Simulation summary

LAK predicts that wurtzite CdO (P63mc, #186) has a computed smallest direct gap of 0.280 eV. Experimentally, CdO (cubic, Fm-3m) has a smallest direct gap of 2.27 eV.

GLLB-SC predicts that Cd2SeTe (P3m1, #156) (under biaxial strain of +3% in the (0001) plane) has a computed smallest direct gap of 0.801 eV.

DFT-HSE06 predicts that LaNbO4 (P-4m2, #115) (cell parameters taken from YNbO4) has a computed smallest direct gap of 2.886 eV. In experiments on LaNbO4 (C2/c), the optical gap is 4.35 eV (from a fit that allows for excitons, at an unstated temperature, by diffuse reflectance, on a powder).

B3LYP predicts that ScGa2AlO6 (R3) has a computed smallest direct gap of 6.393 eV.

DFT-HSE06 gives B2S2Te (I41md) (-3.6% uniaxial strain along [110]) a computed smallest direct gap of 2.492 eV.

DFT-PBEsol predicts that Mg3Zn5Te8 (Pmm2, #25) (25% unlike-species pairs, Pmm2 ordering) has a computed smallest direct gap of 1.459 eV.

GW (G₀W₀@LDA) predicts that 2H-WSe2 (remark: doubtful) has a computed smallest direct gap of 1.940 eV. Measurements on it find a smallest direct gap of 1.69 eV (as the energy of the A exciton, extrapolated to 0 K, by reflectance contrast spectroscopy, on a flake 20 nm thick).

rev-vdW-DF2 predicts that PbGeSSe (Pm) (+1.2% biaxial strain in the (001) plane) has a computed smallest direct gap of 0.755 eV.

PW91 gives paraelectric LiNbO3 a computed smallest direct gap of 2.511 eV. Experimentally, LiNbO3 (R3c) has a smallest direct gap of 3.8 eV (single crystal, optical absorption).

PW91 gives Ge3Si3N8 (R3, #146) (under biaxial strain of -4.5% in the (0001) plane) a computed smallest direct gap of 3.444 eV.

PW91 predicts that α-GaN has a computed smallest direct gap of 1.895 eV. When it is measured, the band gap is 3.44 eV (wurtzite, 300 K).

HSE06@PBE predicts that Y2GaAl3N6 (Cm, #8) has a computed smallest direct gap of 3.433 eV.

DFT (LDA) gives cubic BaTiO3 (Pm-3m) (-1.6% biaxial strain in the (001) plane) a computed smallest direct gap of 1.846 eV. Experimentally, unstrained BaTiO3 (Pm-3m) has a band gap of 3.41 eV (thermal gap from high-temperature equilibrium conductivity (above 600 C), conductivity minimum vs PO2).

DFT-r2SCAN gives a free-standing 2D crystal of SbVC2 (biaxially strained in plane by -1.2%) a computed smallest direct gap of 1.651 eV.

PBE0 gives Cu2InGaO4 (P-3m1, #164) a computed smallest direct gap of 3.825 eV.

DFT-PBEsol gives NaSb (P21/c, #14) (-2.4% equibiaxial strain in (100), other strain components zero) a computed smallest direct gap of 0.539 eV. In experiments on unstrained NaSb (P21/c), the band gap is 0.82 eV.

HSE06@PBE gives baddeleyite-type NbNO (under biaxial strain of +3% in the (001) plane) a computed smallest direct gap of 3.012 eV. Experimentally, NbNO (P21/c) has a band gap of 2.1 eV (film).

DFT-PBE gives orthorhombic Sr2Si (Pnma) (-0.75% biaxial strain in the (010) plane) a computed smallest direct gap of 0.361 eV.

HSE06@PBE gives W3MoO12 (I4mm, #107) (under biaxial strain of +2.4% in the (001) plane) a computed smallest direct gap of 1.930 eV.

HSE06@PBE predicts that Pb4CdS4Se (Cm, #8) has a computed smallest direct gap of 1.263 eV.

PBE0 predicts that LaScAl2O6 (Imm2, #44) has a computed smallest direct gap of 6.248 eV.

DFT-PBEsol gives SiSn (R-3m, #166) (under biaxial strain of -1% in the (11-20) plane) a computed smallest direct gap of 0.363 eV.

DFT-PBE gives CoF2 (P42/mnm, #136) (remark: not the ground state) a computed smallest direct gap of 0.816 eV.

WC gives Sn2WSiO8 (R3m, #160) (at p = 0.5 GPa) a computed smallest direct gap of 1.891 eV.

HSE06@PBE gives GaAlN2 (P3m1, #156) a computed smallest direct gap of 3.775 eV.

HSE03 gives a sheet of Sn3SSe5 (+1% biaxial strain in its plane) a computed smallest direct gap of 1.373 eV.

PBEsol0 predicts that Ce2SnO6 (P-3m1) has a computed smallest direct gap of 3.926 eV.

HSE06@PBE predicts that Ga5AlP6 (P3m1, #156) (+0.5% uniaxial strain parallel to [1-100]) has a computed smallest direct gap of 2.092 eV.

HSE06@PBE gives a free-standing 2D crystal of Ge3Si3P4As2 (biaxially strained in plane by +1%) a computed smallest direct gap of 2.479 eV.

HSE06@PBE gives SnGa4Se7 (Pc, #7) (ε = +1% along [001], all other strain components zero) a computed smallest direct gap of 2.580 eV. Experiment gives unstrained SnGa4Se7 (monoclinic, Pc) a band gap of 2.55 eV (single crystal).

HSE06@PBE gives cubic perovskite CsPbBr3 (+1% uniaxial strain parallel to [110]) a computed smallest direct gap of 1.968 eV.

DFT-r2SCAN predicts that Hf3TiO8 (P-4m2, #115) (cell parameters taken from Hf3ZrO8) has a computed smallest direct gap of 2.702 eV.